Calculated properties

With r2SCAN+rVV10//rev-vdW-DF2, we obtain for the (101) surface of Rh2Si in Pnma (outer planes as cut: Si/Si/Rh/Rh at depths of 0.0/1.0/1.3/1.5 Å, axes: 5.5 × 3.9 × 7.4 Å) (remark: not checked against measurements) a WF of 4.83 eV.
Calculations on a titanium trialuminide(001) slab in I4/mmm (outer planes as cut: Al2/AlTi/Al2/AlTi at depths of 0.0/2.2/4.3/6.5 Å, axes: 3.8 × 3.8 × 8.6 Å) with RPBE//rev-vdW-DF2 (remark: not checked against measurements) yield a WF of 4.14 eV.
Calculations on a Ni2Al3(11-21) slab in P-3m1 (outer planes as cut: Al/Ni/Al/Ni at depths of 0.0/0.4/0.7/0.9 Å, axes: 4.0 × 4.0 × 4.9 Å) with RPBE//rev-vdW-DF2 (remark: not checked against measurements) yield a WF of 4.36 eV.
Calculations on TiN(111), with a full layer of O in the places of the next N, and H on one O in three with r2SCAN+rVV10 (remark: an idealized termination) yield a WF of 3.53 eV.
With r2SCAN+rVV10//rev-vdW-DF2, we obtain for a dinickel silicide(101) slab in Pnma (outer planes as cut: Ni/Ni/Si/Ni at depths of 0.0/0.1/0.3/0.6 Å, axes: 5.0 × 3.7 × 7.0 Å) (remark: not checked against measurements) a WF of 4.73 eV. Measurements on Ni2Si (Pnma) find a work function of 4.9 eV.
With r2SCAN+rVV10 on rescaled PBEsol geometries, we obtain for a copper(701) slab in Fm-3m (miscut from (100), without reconstruction) (remark: not checked against measurements) a WF of 4.52 eV. In experiments on Cu (Fm-3m), the work function is 4.48 eV (clean surface).
With rev-vdW-DF2, we obtain for a vanadium trialuminide(100) slab in I4/mmm (axes: 3.8 × 3.8 × 8.3 Å) (remark: not checked against measurements) a WF of 4.60 eV.
Calculations on Pt(110)-(1×2), with missing rows with DFT (PBEsol) yield a WF of 5.49 eV.
With r2SCAN+rVV10, we obtain for Rh(100) (remark: the program warned about an electronic state) a WF of 5.21 eV.
With RPBE//rev-vdW-DF2, we obtain for a cobalt monosilicide(301) slab in P213 (outer planes as cut: Co/Si/Si/Si2 at depths of 0.0/0.3/0.4/0.6 Å) (remark: not checked against measurements) a WF of 4.48 eV. Measurements on CoSi (P213) find a work function of 4.87 eV (polycrystal).
With DFT (PBEsol), we obtain for one layer of pseudomorphic Au on W(110) (remark: the added element's arrangement is assumed) a WF of 5.05 eV.
Calculations on the (5 5 -1) surface of NiAl in Pm-3m (unreconstructed, vicinal to (110), second lowest-energy edge termination in PBEsol at midway chemical potentials, whose least coordinated atom is Ni with 7 neighbours, with 0.5 fewer Al atoms per period than the crystal and its terraces would have) with LDA on rescaled PBEsol geometries (remark: not checked against measurements) yield a WF of 4.92 eV.
Calculations on the (110) surface of ZrSi2 in Cmcm (outer planes as cut: Zr/Si/Si/Si at depths of 0.0/0.5/1.2/1.6 Å, axes: 3.7 × 14.8 × 3.7 Å) with optB88-vdW//rev-vdW-DF2 (remark: not checked against measurements) yield a WF of 3.48 eV. In experiments on ZrSi2 (Cmcm), the work function is 3.95 eV.
With RPBE//rev-vdW-DF2, we obtain for a PdAl(201) slab in P213 (outer planes as cut: Al/Al/Al/Al at depths of 0.0/0.3/0.7/1.0 Å) (remark: not checked against measurements) a WF of 4.00 eV.
With RPBE//rev-vdW-DF2, we obtain for a scandium monosilicide(110) slab in Cmcm (outer planes as cut: Si/Sc/Sc/Si at depths of 0.0/1.0/2.1/3.1 Å, axes: 4.0 × 9.9 × 3.7 Å) (remark: not checked against measurements) a WF of 4.65 eV.
With optB88-vdW//rev-vdW-DF2, we obtain for an iridium monosilicide(001) slab in Pnma (outer planes as cut: Ir/Si/Si/Ir at depths of 0.0/0.9/1.7/2.6 Å, axes: 5.6 × 3.3 × 6.3 Å) (remark: not checked against measurements) a WF of 5.14 eV. In experiments on IrSi (Pnma), the work function is 5.08 eV (photoemission in UHV).
Calculations on the (221) surface of Al in Fm-3m (unreconstructed, vicinal to (111)) with DFT (PBEsol) (remark: not checked against measurements) yield a WF of 4.11 eV. When Al (Fm-3m) is measured, the work function is 4.41 eV.
Calculations on a zirconium trialuminide(001) slab in I4/mmm (outer planes as cut: Al/Zr/Al2/Zr at depths of 0.0/0.1/2.2/4.2 Å, axes: 4.0 × 4.0 × 17.3 Å) with r2SCAN+rVV10//rev-vdW-DF2 (remark: not checked against measurements) yield a WF of 4.22 eV. In experiments on ZrAl3 (phase not stated), the work function is 3.31 eV (1400 K, approximate).
With RPBE, we obtain for a pseudomorphic Cu bilayer on the Co(0001) surface (remark: the added element's arrangement is assumed) a WF of 4.67 eV.
With r2SCAN+rVV10 on rescaled PBEsol geometries, we obtain for a tungsten disilicide(110) slab (C11b structure, unreconstructed) (remark: not checked against measurements) a WF of 4.30 eV.
With r2SCAN+rVV10 on rescaled PBEsol geometries, we obtain for an iridium(243) slab in Fm-3m (miscut from (111), without reconstruction) (remark: not checked against measurements) a WF of 5.28 eV. Experiment gives Ir (fcc, Fm-3m) a work function of 5.3 eV (polycrystal).
With optB88-vdW//rev-vdW-DF2, we obtain for a nickel monosilicide(100) slab in Pnma (outer planes as cut: Si/Si/Ni/Ni at depths of 0.0/0.7/1.6/1.7 Å, axes: 5.2 × 3.4 × 5.6 Å) (remark: not checked against measurements) a WF of 5.17 eV. As measured, NiSi (Pnma) has a work function of 4.82 eV.
Calculations on a nickel disilicide(331) slab (fluorite structure, unreconstructed, terrace ending in a whole Si-Ni-Si layer, vicinal to (111), third lowest-energy edge termination in PBEsol at midway chemical potentials, whose least coordinated atom is Si with 4 neighbours, with 1 more Si atom per period than the crystal and its terraces would have) with r2SCAN+rVV10 on rescaled PBEsol geometries (remark: not checked against measurements) yield a WF of 5.06 eV.
Calculations on the (100) surface of CuAl in C2/m (outer planes as cut: Al/Cu/Cu/Al at depths of 0.0/0.9/1.0/1.9 Å, axes: 12.1 × 4.1 × 6.9 Å) with RPBE//rev-vdW-DF2 (remark: not checked against measurements) yield a WF of 4.01 eV.
Calculations on a tantalum disilicide(10-10) slab in P6422 (outer planes as cut: Si/Si2/Ta/Si2 at depths of 0.0/0.7/1.3/2.0 Å) with RPBE//rev-vdW-DF2 (remark: not checked against measurements) yield a WF of 4.59 eV. Measurements on TaSi2 (P6222) find a work function of 4.71 eV (298 K).
Calculations on a molybdenum(433) slab in Im-3m (miscut from (211), without reconstruction) with r2SCAN+rVV10 on rescaled PBEsol geometries (remark: not checked against measurements) yield a WF of 4.03 eV. Experiment gives Mo (Im-3m) a work function of 4.6 eV (approximate value).
Calculations on a cobalt disilicide(132) slab (structure: fluorite (C1), reconstruction: none, vicinal to: (111), terrace termination: full Si-Co-Si layer, edge termination: second lowest in PBEsol energy at mid-range μ, least coordinated atom: Si (CN 5), composition: stoichiometric) with RPBE on rescaled PBEsol geometries (remark: not checked against measurements) yield a WF of 4.73 eV.
Calculations on the (1 1 -2 11) facet of ruthenium in P63/mmc (miscut from (0001), without reconstruction) with DFT (PBEsol) (remark: not checked against measurements) yield a WF of 4.71 eV.
Calculations on a copper dialuminide(110) slab in I4/mcm (outer planes as cut: Al2/Al/Cu2/Al at depths of 0.0/1.4/2.1/2.9 Å, axes: 6.0 × 6.0 × 4.9 Å) with rev-vdW-DF2 (remark: not checked against measurements) yield a WF of 4.47 eV.
With optB88-vdW//rev-vdW-DF2, we obtain for a diplatinum silicide(103) slab in I4/mmm (outer planes as cut: Pt/Pt/Si/Pt at depths of 0.0/0.9/1.3/1.8 Å, axes: 4.0 × 4.0 × 6.0 Å) (remark: not checked against measurements) a WF of 5.54 eV. In experiments on Pt2Si (I4/mmm), the work function is 5.6 eV.
With RPBE//rev-vdW-DF2, we obtain for a rhodium silicide(111) slab in Pnma (outer planes as cut: Rh/Si2/Rh/Si at depths of 0.0/0.1/0.3/0.4 Å, axes: 5.6 × 3.1 × 6.4 Å) (remark: not checked against measurements) a WF of 4.66 eV.
With optB88-vdW//rev-vdW-DF2, we obtain for a molybdenum disilicide(100) slab in I4/mmm (axes: 3.2 × 3.2 × 7.9 Å) (remark: not checked against measurements) a WF of 5.00 eV. In experiments on MoSi2 (I4/mmm), the work function is 4.73 eV.